When NbMoN₂ (niobium molybdenum nitride) [P6̄m2, hexagonal] is calculated with LDA, the density of states within about 0.2 eV of the Fermi level is 0.384 states/eV per atom. When alpha-Sn [Fd-3m] is calculated with PBE (remark: without LO-TO splitting), the top optical phonon is 173 cm⁻¹. Measurements on Sn (alpha-Sn, diamond structure, Fd-3m) find a highest zone-centre phonon of 197 cm⁻¹ (film, Raman spectroscopy). We ran PBEsol on GeSi₃ [Pm, monoclinic] and found that its calculated smallest direct gap is 0.522 eV. We ran SevenNet-0 (machine-learned potential) on Mg₅SnO₆ (magnesium tin oxide) [Cmmm, orthorhombic] (P = 5 GPa) and found that its volume is 10.8 Å³ per atom. When HfMoO5 [Pm] is calculated with PBE, the volume is 13.9 Å³ per atom. We ran PBE on HfZrSi₂S₈ [I4̄m2, tetragonal] (remark: without LO-TO splitting) and found that its top optical phonon is 568 cm⁻¹. When SrPd₂Ge₂ (strontium palladium germanide) [I4/mmm, tetragonal] is calculated with LDA, the energy of formation is -0.76 eV per atom. We ran PBE on the Co-Ni-Cu-Al compound Co₂Ni₂Cu₄Al₇ [P3m1, trigonal] ((0001)-plane biaxial strain: -2.4%) and found that its lattice constant a is 3.953 Å, its lattice constant c is 15.20 Å, its density is 5.475 g/cm³, its mean distance to the nearest neighbour is 2.423 Å, its shortest distance from Al to its first shell of neighbours is 2.411 Å and its longest distance from Al to its first shell of neighbours is 2.945 Å. When hexagonal Na3Sb [P63/mmc] (-0.75% biaxial strain in the (0001) plane) is calculated with PBEsol, the volume is 28.3 Å³ per atom. When unstrained Na3Sb (P63/mmc) is measured, the volume is 29.48 Å³/atom (diffraction). When PbMgSeTe [R3m] is calculated with PET-MAD-S 1.6 (machine-learned potential), the shear modulus (Hill average) is 23.67 GPa, the Young's modulus (Hill average) is 60.61 GPa, the elastic constant C11 is 77.35 GPa, the elastic constant C12 is 31.27 GPa, the elastic constant C13 is 31.07 GPa and the elastic constant C33 is 72.35 GPa. We ran PBEsol on CoAgTe4 [P21/c] and found that its energy of formation is -0.14 eV per atom. When Na2TeCl3Br3 [R3m] is calculated with PET-OMAD-S+D3(BJ) (machine-learned potential) (remark: without LO-TO splitting), the top optical phonon is 269 cm⁻¹. When YInGa₂N₄ (yttrium indium gallium nitride) [Pmmm, orthorhombic] is calculated with vdW-DF, the volume is 12.9 Å³ per atom. When the Ti-Ta-Al compound TiTaAl₂ [P2/m, monoclinic] is calculated with EAM (force field) (remark: without LO-TO splitting), the top optical phonon is 282 cm⁻¹. When cubic CdF₂ ((111)-plane biaxial strain: +1.6%) is calculated with PBE, the lattice constant a is 5.512 Å, the density is 5.971 g/cm³, the mean distance to the nearest neighbour is 2.338 Å, the shortest distance from F to its first shell of neighbours is 2.338 Å, the longest distance from F to its first shell of neighbours is 2.403 Å and the strain normal to the (111) plane is -2.112 %. Experiment gives unstrained CdF2 (Fm-3m) a = 5.391 Å (powder X-ray diffraction) and a density of 6.33 g/cm³ (298 K). We ran RPBE on a nanosheet of HfSnS₂Te₂ (+3% in-plane uniaxial strain perpendicular to the shortest lattice vector) and found that its density of states within about 0.2 eV of the Fermi level is 0.256 states/eV per atom. We ran PBE+U on ScCrWO₆ (scandium chromium tungsten oxide) [P321, trigonal] and found that its volume is 11.5 Å³ per atom. When LaYTi₂O₆ (lanthanum yttrium titanium oxide) [P4/mmm, tetragonal] (P = 6 GPa) is calculated with PBEsol, the lattice constant a is 5.433 Å, the lattice constant c is 3.831 Å, the density is 6.160 g/cm³, the mean distance to the nearest neighbour is 2.075 Å, the shortest distance from O to its first shell of neighbours is 1.915 Å and the longest distance from O to its first shell of neighbours is 1.921 Å. We ran MEAM (force field) on the Mn-Fe-Co-Ni compound MnFeCo₃Ni₃ [P4̄m2, tetragonal] ((001)-plane biaxial strain: +1.2%) and found that its volume is 11.4 Å³ per atom. When CdGe₂I₆ [P3̄m1, trigonal] is calculated with LDA, the volume is 33.9 Å³ per atom. We ran PET-OMat-S (machine-learned potential) on Na2O [Pn-3m] (on the lattice of Ag2O) and found that its shear modulus (Hill average) is 13.95 GPa, its Young's modulus (Hill average) is 38.64 GPa, its elastic constant C11 is 62.06 GPa, its elastic constant C12 is 53.07 GPa, its elastic constant C44 is 28.37 GPa and its Poisson's ratio (Hill average) is 0.385. When HfSnS₃Se [P3m1, trigonal] is calculated with vdW-DF-cx (remark: doubtful: it includes the strain energy of another functional's geometry), the energy of formation is -1.03 eV per atom. When SrCaMnF6 [Aea2] is calculated with PBE+U, the energy of formation is -3.80 eV per atom. When GeZrTi₂O₈ [Imm2, orthorhombic] (lattice fixed to that of HfZrTi₂O₈) is calculated with PBE, the mean electron mass is 0.83 electron masses. When LaSi₂ (lanthanum silicide) [P4₃32, cubic] is calculated with PBE, the density of states within about 0.4 eV of the Fermi level is 0.709 states/eV per atom. When Ba₂RuSnO₆ (barium ruthenium tin oxide) [P4/mmm, tetragonal] is calculated with PBEsol (remark: not the ground state; doubtful: the run may have ended in a false, metastable or unconverged electronic or spin state), the density of states within about 0.2 eV of the Fermi level is 0.509 states/eV per atom and the largest spin moment on one atom is 0.002 μB. When Ge₂Si₃ [R3m, rhombohedral] ((0001)-plane biaxial strain: +1.2%) is calculated with MACE-MPA-0 (machine-learned potential), the energy relative to the unstrained cell is 3.416 meV/atom and the mean in-plane stress, positive in tension is 2.071 GPa. When MgZnSiO₄ [Imma, orthorhombic] (uniaxial strain ε = -1.2% along [010]) is calculated with PBEsol, the calculated smallest direct gap is 3.173 eV. When Pd₃P₂S₈ [P3̄m1, trigonal] (uniaxial strain ε = -3% along [11̄00]) is calculated with PET-MAD-S 1.6+D3(BJ) (machine-learned potential), the volume is 22.4 Å³ per atom. In the lab, unstrained Pd3P2S8 (P-3m1) shows a volume of 22.54 Å³/atom (diffraction). When WFeP₈ (tungsten iron phosphide) [P3̄1c, trigonal] is calculated with PBE, the volume is 14.5 Å³ per atom. We ran LDA on ottemannite Sn₂S₃ [Pnma, orthorhombic] ((010)-plane biaxial strain: +3%) and found that its hole mass (harmonic mean over directions) is 0.774 m_e, its energy relative to the unstrained cell is 6.462 meV/atom and its mean in-plane stress, positive in tension is 1.419 GPa. We ran PBE0@PBE on InGaS₃ (indium gallium sulfide) [C2/m, monoclinic] ((100)-plane biaxial strain: +2%) and found that its calculated band gap is 2.10 eV. In the lab, unstrained InGaS3 (P61) shows a band gap of 2.73 eV (imaging spectroscopic ellipsometry).